First-principles data

PBEsol predicts that CoPdSi2 (P2_1, No. 4) (uniaxial strain ε = +1.2% along [100]) has a longest Co bond length in the first coordination shell of 2.881 angstrom and a mean strain normal to the load axis of -0.452 %.

LDA gives ordered Ga0.8Al0.2P (I-4m2, No. 119) a volume of 19.8 Å³/atom.

PBEsol gives AgGdOSe (I4_1md, No. 109) a ΔH_f of -1.50 eV atom⁻¹.

WC predicts that Pt2PdRuSi4 (Pm) has a calculated E_g of 0.00 eV.

PBEsol gives AsCoO3 (R3c, No. 161) (+1% (0001) biaxial strain) a strain energy per atom of 1.888 meV per atom, an avg. in-plane stress (+ = tension) of 3.018 GPa and a N(E) within ~0.2 eV of E_F of 0.254 states/eV per atom.

PBE+D3(BJ) gives rutile GeO2 (P42/mnm) (started as Pnnm) (remark: doubtful: it includes the strain energy of another functional's geometry) an energy difference ΔE with respect to the Pbcn phase of -32.58 meV per atom.

PBE gives CuH3K (I4/mcm, No. 140) (-1.5% (001) biaxial strain) a length of lattice vector a of 5.803 angstrom, a lattice parameter c of 7.053 angstrom, a ρ of 2.955 g/cm^3, a mean NN distance of 1.846 angstrom, a shortest H–neighbor distance in the first coordination shell of 1.573 angstrom and a longest H bond length in the first coordination shell of 1.763 angstrom.

PBEsol predicts that CdK4P2 (R-3m, No. 166) (uniaxial strain ε = +1.6% along [11-20]) (remark: without LO-TO splitting) has a maximum zone-center phonon frequency (no LO-TO splitting) of 345 1/cm. Experimentally, unstrained CdK4P2 (R-3m) has a highest zone-centre phonon of 355 cm⁻¹ (powder, far-infrared absorption).